crystal & space group & case & method & remark & result & experimental value \\
\hline
WMoTe$_4$ & P-6m2, hexagonal & - & HSE06@PBE & - & calculated widest gap near the Fermi level 1.146 eV; calculated gap between filled and empty levels 1.146 eV & - \\
Sc$_5$GaN$_6$ & Pmmm, orthorhombic & substitutional O on the N site (site 2 of 4), 1 in every 24 substituted & hybrid DFT (HSE06) & - & calculated widest gap near the Fermi level 1.347 eV; calculated gap between filled and empty levels 0.000 eV & - \\
Sb$_2$S$_2$Se & C2/m, monoclinic & neutral missing Sb atom (3-fold site), 30-atom simulation cell & HSE06+D3(BJ) & - & calculated widest gap near the Fermi level 1.369 eV; calculated gap between filled and empty levels 0.000 eV & Sb2S2Se (alloy, Pnma): band gap 1.42 eV (film, optical transmission) \\
lanthanum sulfofluoride (LaSF) & P-6m2, hexagonal & - & RS-DDH & - & calculated widest gap near the Fermi level 2.925 eV; calculated gap between filled and empty levels 2.925 eV & LaSF (P4/nmm): band gap 2.8 eV (optical absorption edge) \\
WMo$_3$S$_3$Se$_5$ & Pm, monoclinic & - & HSE06+D3(BJ) & - & calculated widest gap near the Fermi level 1.267 eV; calculated gap between filled and empty levels 1.267 eV & - \\
AlPSSe$_3$ & P1, triclinic & substitutional Sb on the S site, 1 in every 8 substituted & r2SCAN0 & - & calculated widest gap near the Fermi level 2.480 eV; calculated gap between filled and empty levels 2.480 eV; net spin moment of the cell 1 μB; largest spin moment on one atom 0.326 μB & - \\
NbIrCuAl & F-43m, cubic & substitutional In on the Al site, 1 in every 8 substituted & PBE0 & - & calculated widest gap near the Fermi level 1.134 eV; calculated gap between filled and empty levels 1.134 eV & - \\
n = 2 Ruddlesden–Popper Sr$_3$Ti$_2$O$_7$ & - & substitutional Ir on the Sr site (9-fold site), 1 in every 12 substituted & hybrid DFT (HSE06) & - & calculated widest gap near the Fermi level 2.337 eV; calculated gap between filled and empty levels 2.337 eV; net spin moment of the cell 1 μB; largest spin moment on one atom 0.567 μB & undoped Sr3Ti2O7 (I4/mmm): band gap 3.44 eV (powder, 295 K, diffuse reflectance) \\
WMoSTe3 & Cm & - & HSEsol & - & calculated widest gap near the Fermi level 0.594 eV; calculated gap between filled and empty levels 0.594 eV & - \\
RaAs$_2$O$_6$ & P-31m, trigonal & neutral missing As atom, 27-atom simulation cell & optB88-vdW & - & calculated widest gap near the Fermi level 2.491 eV; calculated gap between filled and empty levels 0.291 eV & - \\
SnPt$_2$SSe$_5$ & P3m1, trigonal & neutral missing Se atom (site 3 of 5), 36-atom simulation cell & HISS+SOC & - & calculated widest gap near the Fermi level 0.819 eV; calculated gap between filled and empty levels 0.819 eV & - \\
Ga$_4$VO$_8$ & C2/m, monoclinic & substitutional Sn on the Ga site (4-fold site), 1 in every 8 substituted & hybrid DFT (HSE06) & doubtful & calculated widest gap near the Fermi level 1.324 eV & - \\